The Hg<sub>Cd</sub> defect (site 1 of 6) in ordered CdS<sub>0.625</sub>Se<sub>0.125</sub>Te<sub>0.25</sub> in Pmm2, #25 (1/16 substitution) was studied in PBEsol, where its substitution energy equals 0.69 eV.
the rubidium titanium selenide RbTiSe<sub>2</sub> in C2/c, #15 was studied in PBEsol, where its bulk modulus equals 16 GPa.
The neutral V<sub>Ag</sub> defect in a sheet of silver cobalt chloride AgCoCl<sub>3</sub> (20-site supercell) was studied in r2SCAN (remark: not the ground state), where its work function equals 6.72 eV.
Within r²SCAN+D3(BJ)-ATM, the (110) surface of CaSiN2 in I-42d (7.4 Å film) is found to have an electron affinity of 1.51 eV.
intermetallic Pt<sub>5</sub>NiCu<sub>6</sub> in Immm, #71 was studied in PBEsol, where its elastic Debye temperature equals 296.3 K.
Within r²SCAN+D3(BJ)-ATM, KHClI in Pm is found to have a calculated widest gap near the Fermi level of 4.572 eV and a calculated gap between filled and empty levels of 4.572 eV.
Within HSE06, o-LuFeO<sub>3</sub>(100) surface (8.3 Å slab) is found to have an electron affinity of 3.62 eV.
Within HSE06, the neutral V<sub>Cl</sub> defect in a sheet of AsSeCl (36-site supercell) is found to have a calculated widest gap near the Fermi level of 0.812 eV, a net spin moment of the cell of 1 μB and a largest spin moment on one atom of 0.100 μB.
Within r2SCAN, the (11-20) surface of B4PAs2Sb in R3m (8.5 Å film) is found to have a mean distance to the nearest neighbour of 2.024 Å, a distance between the film's outermost nuclei of 7.867 Å and a shortest distance between two atoms of 1.904 Å.
Within optB88-vdW, a neutral Zr vacancy in Zr2Zn3 in P4/mbm (30-atom cell) is found to have a density of states within about 0.4 eV of the Fermi level of 0.704 states/eV per atom.
Within r2SCAN, intermetallic Fe<sub>4</sub>Pt<sub>5</sub>Ni<sub>4</sub> in I4/m, #87 is found to have a volume of 13.1 Å³/atom.
the hafnium manganese arsenide Hf<sub>6</sub>MnAs<sub>2</sub> in P-62m, #189 was studied in MACE-MPA-0 (machine-learned potential), where its volume equals 18.9 Å³/atom.
Within AM05, antiperovskite Cr<sub>3</sub>GaN is found to have a density of states within about 0.4 eV of the Fermi level of 1.073 states/eV per atom.
Within r2SCAN, MoCo3Al2 in P4/mmm is found to have a lattice constant a of 2.736 Å, a lattice constant c of 9.375 Å, a density of 7.729 g/cm³, a mean distance to the nearest neighbour of 2.457 Å and a shortest distance between two atoms of 2.423 Å.
Within PBEsol, the neutral V<sub>Sn</sub> defect (next to 2 Ge and 2 Sn) in tin germanide Sn<sub>2</sub>Ge<sub>5</sub> in P-1, #2 (28-site supercell) is found to have a density of states within about 0.4 eV of the Fermi level of 0.268 states/eV per atom.
A (100) film of TiAu (about 14 Å thick) was studied in SOGGA, where its work function equals 4.49 eV.
Within AM05, La substituting for Y in YCuSi in P63/mmc (1 in 8) is found to have a density of states within about 0.4 eV of the Fermi level of 0.504 states/eV per atom.
Sb substituting for Se in Ag3TeSe3Br in R3m (1 in 12) was studied in r2SCAN, where its lattice constant a equals 8.240 Å, its lattice constant c equals 11.97 Å, its mean distance from the doped site to its 4 nearest neighbours equals 2.742 Å and its change in volume per atom equals 0.780 %.
Within BEEF-vdW, the lutetium copper oxide LuCuO<sub>3</sub> in R-3c, #167 is found to have a formation energy of -1.93 eV/atom.
Within HSE03, the (100) surface of ytterbium gold silicide YbAu<sub>2</sub>Si<sub>2</sub> in I4/mmm, #139 (6.4 Å slab) is found to have a work function of 4.35 eV.
Within r²SCAN+SOC, the Ta<sub>Hf</sub> defect (14-fold site) in hafnium cobalt phosphide Hf<sub>6</sub>CoP<sub>2</sub> in P31m, #157 (1/18 substitution) is found to have a density of states within about 0.4 eV of the Fermi level of 0.626 states/eV per atom.
Within vdW-DF, the Cd<sub>Li</sub> defect (13-fold site) in lithium antimonide Li<sub>2</sub>Sb in P31c, #159 (1/36 substitution) is found to have a substitution energy of 0.66 eV.
The (100) surface of lanthanum cobalt antimonide LaCoSb<sub>2</sub> in P4/nmm, #129 (10.9 Å slab) was studied in PET-OMat-S (machine-learned potential), where its surface energy equals 0.75 J/m2.
ordered Ga<sub>0.6</sub>Al<sub>0.4</sub>P(100) surface in Imm2, #44 (3.9 Å slab) was studied in HISS, where its electron affinity equals 3.50 eV.
Within r²SCAN+rVV10, Co3Ni4Al7 in Pm is found to have a density of states within about 0.4 eV of the Fermi level of 0.512 states/eV per atom.
Within r2SCAN, the neutral V<sub>Zn</sub> defect in ZnCN<sub>2</sub> in R-3m, #166 (32-site supercell) (remark: doubtful) is found to have a calculated widest gap near the Fermi level of 2.580 eV and a calculated gap between filled and empty levels of 0.000 eV. In experiments on undoped ZnCN2 (I-42d), the band gap is 4.32 eV (indirect gap).
Within r2SCAN, intermetallic Y<sub>2</sub>FeGa<sub>6</sub>(111) surface in Fm-3m, #225 (14.8 Å slab) is found to have a density of states within about 0.2 eV of the Fermi level of 0.307 states/eV per atom, a spin polarisation near the Fermi level of -5.12 % and a largest spin moment on one atom of 2.621 μB.
Within HSE06, the Eu<sub>Ba</sub> defect (site 2 of 2) in barium hafnium bismuth oxide Ba<sub>3</sub>Hf<sub>2</sub>BiO<sub>9</sub> in P-3, #147 (1/9 substitution) (remark: doubtful: the average over energy may be far from the value at the Fermi level itself, and can even change the other way) is found to have a density of states within about 0.4 eV of the Fermi level of 0.087 states/eV per atom.
Within PET-OMat-S (machine-learned potential), ordered Ta<sub>0.75</sub>Nb<sub>0.25</sub>P(100) surface in Imm2, #44 (4.9 Å slab) is found to have a surface energy of 2.14 J/m2.
The Zr<sub>Ta</sub> defect in intermetallic Ta<sub>2</sub>MoMn in P4/mmm, #123 (1/16 substitution) was studied in HSE06, where its substitution energy equals 0.75 eV.
The Bi<sub>Si</sub> defect (site 3 of 3) in β′-Mg<sub>9</sub>Si<sub>5</sub> (1/10 substitution) was studied in r2SCAN, where its substitution energy equals 0.12 eV.
Within HSE06, Fe6CoGe in C2/m is found to have a density of states within about 0.4 eV of the Fermi level of 0.216 states/eV per atom, a spin polarisation near the Fermi level of -3.59 % and a largest spin moment on one atom of 3.203 μB.